Crystal, Space group, experiment, Theory, Remark, Volume per atom [Å³ per atom]
2H-molybdenum diselenide, -, -, AM05, it relaxed far from the starting structure, 36.4
monoclinic Ba2CuO6Te, C2/m, Ba2CuO6Te (I4/m): volume = 13.50 Å³/atom (diffraction), DFT-PBE, it relaxed far from the starting structure, 15.2
zircon-type lutetium phosphate, I41/amd, "volume = 11.44 Å³/atom (298 K, diffraction)", BLYP, -, 12.1
NaBH4, P42/nmc, -, AM05, -, 9.3
cubic Co2MnSn, Fm-3m, volume = 13.57 Å³/atom (diffraction), DFT (LDA), -, 12.4
L10 platinum manganese, -, volume = 14.66 Å³/atom (diffraction), revPBE, -, 14.9
L12 Rh3Th, -, volume = 18.17 Å³/atom (diffraction), "PET-MAD (a learned potential that was trained on r2SCAN), at its own relaxed structure and not DFT's", -, 17.3
MnSn2, I4/mcm, volume = 20.13 Å³/atom (diffraction), "MACE-MPA-0 (a learned potential that was trained on PBE), at its own relaxed structure and not DFT's", -, 20.2
orthorhombic CaTa2O6 (calcium metatantalate), Pnma, volume = 12.41 Å³/atom (diffraction), revPBE, -, 13.0
tetragonal bismuth oxychloride, P4/nmm, volume = 18.59 Å³/atom (diffraction), HSEsol, -, 18.4
orthorhombic Cs4GeP4Se12, Pca21, "volume = 32.01 Å³/atom (293 K, diffraction)", B3LYP, it relaxed far from the starting structure, 39.9
rock-salt YbS, Fm-3m, volume = 22.87 Å³/atom (diffraction), SCAN, -, 21.1
orthorhombic Ba2HgS5, Pnma, "volume = 27.67 Å³/atom (293 K, diffraction)", DFT-PBEsol, -, 26.7
rhombohedral MnPSe3 (manganese phosphorus triselenide), R-3, -, PBE+U, -, 28.0
hexagonal MnPtGa, P63/mmc, volume = 15.08 Å³/atom (diffraction), revTPSS, -, 14.5
cubic ScF3 (scandium fluoride), Pm-3m, "volume = 16.15 Å³/atom (300 K, diffraction)", HSEsol, -, 16.0